Calculated properties

CuSe$_2$NbO$_7$ [Cmcm, orthorhombic] | LDA+U | computed band gap 0.71 eV
Li$_4$ScNbN$_4$ [P2/m, monoclinic], -2% axial strain in the [100] direction | DFT-PBEsol | longest distance from N to its first shell of neighbours 2.218 Å | mean transverse strain 0.284 %
Ba2ZrTiO6 [P4/mmm], +2% uniaxial strain along [001] | DFT-PBEsol | volume 13.7 Å³ per atom
tetragonal GeO$_2$ | MACE-MPA-0+D3(BJ) (machine-learned potential) | volume 9.6 Å³ per atom; vs lab value: volume 9.21 Å³/atom (diffraction)
monoclinic InGaAl4N6 [Cm] | DFT-PBE | formation energy -0.95 eV per atom
PdCo$_2$F$_6$ [Cmce, orthorhombic] | PBE+U | formation energy -1.98 eV per atom
HfSnSSe$_3$, two-dimensional (2D) nanosheet, -1.5% in-plane biaxial strain | DFT-r2SCAN | electron affinity 6.11 eV
ordered Ba$_{0.5}$Sr$_{0.5}$HfO$_3$ [P4/mmm, tetragonal], under +1.5% shear between [110] and [001] | DFT-r2SCAN (remark: doubtful: the result may have an error that comes from the set-up or the analysis) | electron effective mass 0.50 electron masses
ordered CdSe$_{0.5}$Te$_{0.5}$ [R3m, rhombohedral], biaxially strained by +1% in the (0001) plane | PBE0@PBE | computed smallest direct gap 1.603 eV
NbZr$_3$O$_8$ [R$\bar{3}$m, rhombohedral] | DFT (LDA) (remark: doubtful: it includes the strain energy of another functional's geometry) | formation energy -3.74 eV per atom
Rb3K3Ag2O2 [P4mm] | DFT-PBE | volume 34.0 Å³ per atom
La2Zr2O7 [Fd-3m] | DFT-PBE | electron effective mass 1.03 electron masses
2H-CuInO$_2$ [P6$_3$/mmc, hexagonal] | DFT-PBE | lowest optical phonon at the zone centre (negative if imaginary) 37.96 cm⁻¹
In$_4$NPAs$_2$ [Cm, monoclinic] | DFT-PBEsol (remark: doubtful: it includes the strain energy of another functional's geometry) | formation energy -0.10 eV per atom
stannite-type Cu$_2$MnSnS$_4$, biaxially strained by +2.25% in the (001) plane | DFT-PBEsol | strain normal to the (001) plane -3.050 %
TiSiO$_4$ [Cmmm, orthorhombic] | MS2 | volume 9.2 Å³ per atom
GaSb [F$\bar{4}$3m, cubic], keeping the InSb lattice | DFT-r2SCAN | bulk modulus 16 GPa; vs lab value: unstrained GaSb (zincblende, F-43m): bulk modulus 57 GPa
Nb$_2$IrNiSi$_2$ [R$\bar{3}$m, rhombohedral] | MACE-MPA-0 (machine-learned potential) | shear modulus (Hill average) 41.08 GPa | Young's modulus (Hill average) 111.8 GPa | elastic constant C11 173.0 GPa | elastic constant C12 93.82 GPa | elastic constant C13 121.9 GPa | elastic constant C33 210.0 GPa
Li$_2$V$_3$NbO$_8$ [Cc, monoclinic] | PBE+U | volume 10.9 Å³ per atom
Li$_6$ZnS$_4$ [P6$_3$mc, hexagonal] | HSE06@PBE | computed band gap 4.06 eV
In2GaAl2P5 [Cm], -3% biaxial strain in the (001) plane | HSE06@PBE | computed band gap 1.93 eV
cubic perovskite PbTiO$_3$, relaxed from Pmmm | DFT-PBE | lowest optical phonon at the zone centre (negative if imaginary) -183.6 cm⁻¹ | mean electronic relative permittivity 8.545 | long-wavelength refractive index (mean over directions) 2.923 | birefringence (extraordinary less ordinary index) 0.000; vs lab value: PbTiO3 (P4mm): electronic permittivity 6.25, refractive index 2.668 (ceramic, at 633 nm)
Li$_3$FeN$_2$ [Ibam, orthorhombic] | PET-OMat-S (machine-learned potential) | bulk modulus 95 GPa
KLaCr$_2$O$_6$ [P4/mmm, tetragonal] | DFT-PBE | formation energy -2.28 eV per atom